First-principles data

* quartz-type GeO2: MACE-MPA-0 (machine-learned potential) energy relative to the Pbcn structure -40.85 meV/atom
* MgZnZr4O10 in Amm2: rigid-ion Morse (force field) volume 14 Å³/atom
* ordered Ta0.6Nb0.4C in No. 166, under biaxial strain of +1% in the (0001) plane: PET-MAD-S 1.6 (machine-learned potential) volume 11 Å³/atom
* Cd3S2Se in No. 164: r2SCAN meta-GGA volume 21 Å³/atom
* AgSnN in P63mc: DFT (PBEsol) (remark: without LO-TO splitting) top optical phonon 457 cm-1
* ordered Mg0.5Zn0.5Se in No. 160: PET-MAD-S 1.6 (machine-learned potential) (remark: without LO-TO splitting) top optical phonon 302 cm-1
* HgGeSb2 in R3m, -0.8% uniaxial strain along [0001]: MACE-MPA-0 (machine-learned potential) energy relative to the unstrained cell 0.232 meV/atom, uniaxial stress, positive in tension -0.276 GPa
* BiVS4 in No. 10: PBE+D3(BJ) density of states within about 0.2 eV of the Fermi level 0.348 states/eV per atom, spin polarisation near the Fermi level 21.64 %
* orthorhombic SiSe2 in No. 72, under biaxial strain of +1% in the (100) plane: rev-vdW-DF2 hole mass (harmonic mean over directions) 1.223 m_e
* ordered Sn0.5Si0.5O2 in No. 88: PW91 calculated band gap 1.4 eV
* rutile TiO2 in No. 136, under biaxial strain of +0.5% in the (001) plane: HSE06 hybrid DFT calculated smallest direct gap 3.313 eV; vs observed: unstrained TiO2 (rutile, P42/mnm): smallest direct gap 3.2 eV
* Ga7CCl12 in No. 148: PET-MAD-S 1.6 (machine-learned potential) (remark: without LO-TO splitting) top optical phonon 284 cm-1
* B2 BeCo: revTPSS volume 8 Å³/atom; vs observed: volume 8.85 Å³/atom (diffraction)
* TiTaN2O in Fmmm: DFT-LDA density of states within about 0.2 eV of the Fermi level 0.588 states/eV per atom, largest spin moment on one atom 0.000 μB
* Mg5Ge3O8 in No. 8, at 1 gigapascals: rev-vdW-DF2 hole mass (harmonic mean over directions) 5.496 m_e
* Ti4C3N in No. 221, same cell size and shape as Hf4C3N: PET-OMAD-S (machine-learned potential) shear modulus (Hill average) 93.64 GPa, Young's modulus (Hill average) 219.8 GPa, elastic constant C11 188.9 GPa, elastic constant C12 74.08 GPa, elastic constant C44 130.0 GPa, Poisson's ratio (Hill average) 0.174
* hcp Cd, -4.5% (0001) biaxial strain, out-of-plane dimension fixed: PET-OMAD-S (machine-learned potential) energy relative to the unstrained cell 52.95 meV/atom, mean in-plane stress, positive in tension -10.64 GPa
* ScAlN2 in I-42d: DFT (PBE) (remark: doubtful: it includes the strain energy of another functional's geometry) energy relative to the P-6m2 structure -37.39 meV/atom
* Al2Ir in No. 123: TPSS (remark: doubtful: it includes the strain energy of another functional's geometry) energy of formation -0.6 eV/atom
* ordered Cd0.5Hg0.25Zn0.25Se in No. 156: PBE0@PBE calculated band gap 1.6 eV
* SnGeS2 in Pm: DFT-LDA bulk modulus 47 GPa
* GaSbSe3, two-dimensional (2D) nanosheet: DFT (PBE) work function 4.0 eV
* t-Te: DFT (PBE) calculated band gap 0.4 eV; vs observed: band gap 0.33 eV (0 K)
* LiAgF4 in No. 14: DFT (PBEsol) (remark: doubtful) mean electron mass 3.41 m_e